Crystal  Space group  Case  Theory  Remark  Result  lab value
MgZn3Se4  No. 6  -  vdW-DF2  -  hole mass (harmonic mean over directions) 0.246 m_e  -
InAl3Sb2P2  P3m1  +1.5% uniaxial strain along [1-100], other dimensions held  revTPSS  -  energy relative to the unstrained cell 1.726 meV/atom; uniaxial stress, positive in tension 1.543 GPa  -
BaGeS2  No. 6  -  GGA-PBEsol  -  electron effective mass 0.72 electron masses  -
GeSn9  No. 160  (0001) biaxial strain, ε = +3%  SevenNet-l3i5 (machine-learned potential)  -  volume 35.8 Å³ per atom  -
SrFe2Sb2  No. 164  -  HSE12s  doubtful: it relaxed to a cell whose proportions differ from the given one's by over 8%  computed band gap 0.00 eV  -
InGaAsBi  No. 115  cell parameters taken from InGaAsSb  HSE06  -  computed band gap 0.00 eV  -
GdSiO  No. 12  under uniaxial strain of +2% in the [11-20] direction  SCAN+rVV10  -  largest spin moment on one atom 6.831 μB  -
Hf3NbRu2  No. 119  -  r²SCAN  -  transverse speed of sound in a polycrystal 2.497 km/s; elastic Debye temperature 316.8 K  -
rhombohedral barium titanate  -  -  PET-OMat-S (machine-learned potential)  -  mean lattice thermal conductivity at 300 K 5.947 W/(m K); lattice thermal conductivity across the c axis at 300 K 5.956 W/(m K); lattice thermal conductivity along the c axis at 300 K 5.928 W/(m K); mean lattice thermal conductivity at 300 K with a single isotope of each element 5.968 W/(m K)  BaTiO3 (P4mm): thermal conductivity = 6 W/(m K) (300 K), thermal conductivity = 5.5 W/(m K) (in the basal plane, 300 K, steady state), thermal conductivity = 2.6 W/(m K) (single crystal, along c, 295 K, frequency-domain thermoreflectance)
WMo3C4  No. 25  -  r²SCAN  -  formation energy -0.22 eV per atom  -
InGaAl3As5  Imm2  on the lattice of InGaAl3P5  DD-r2SCANH  -  computed band gap 2.05 eV  -
thallium bismuth sulfide (TlBiS2)  No. 166  pressurized to 2 GPa  HSE06  -  computed band gap 0.74 eV  TlBiS2 (R-3m) at ambient pressure: band gap = 0.4 eV
Y6N3S2O  C2/m  -  r2SCAN+rVV10  -  volume 16.5 Å³ per atom  -
WCu  No. 59  -  SCAN+rVV10  -  computed band gap 0.00 eV  -
Y2ZnAl  No. 44  -  r²SCAN  -  formation energy -0.37 eV per atom  -
TaCo2Al  No. 225  (001) biaxial strain, ε = -2.25%  r²SCAN  -  lowest optical phonon at the zone centre (negative if imaginary) 206.1 cm⁻¹  -
GaIn2BP4  No. 38  -  MS0  -  volume 20.5 Å³ per atom  -
Sr2PtPd3  No. 166  (10-10) biaxial strain, ε = +1.6%  optB86b-vdW  -  density of states within about 0.2 eV of the Fermi level 0.545 states/eV per atom  -
CdHg3TeSSe2  No. 38  -  SevenNet-0 (machine-learned potential)  -  shear modulus (Hill average) 9.50 GPa; Young's modulus (Hill average) 26.40 GPa; Poisson's ratio (Hill average) 0.390; longitudinal speed of sound in a polycrystal 2.770 km/s; transverse speed of sound in a polycrystal 1.177 km/s; elastic Debye temperature 125.8 K  -
SrCu2  No. 141  -  MS1  -  formation energy -0.02 eV per atom  -
HfTi3Ta4Ge4  No. 107  -  AM05  doubtful: it includes the strain energy of another functional's geometry  formation energy -0.51 eV per atom  -
LaAu2ZnAl  No. 119  -  HSE06  -  computed band gap 0.00 eV  -
Sr2Fe2OS2Cl2  I4/mmm  +2% uniaxial strain along [001]  MACE-MPA-0 (machine-learned potential)  -  energy relative to the unstrained cell 1.880 meV/atom; uniaxial stress, positive in tension 1.496 GPa  -
BeOsGe  No. 107  -  GGA-PBEsol  -  static dielectric constant 38.6  -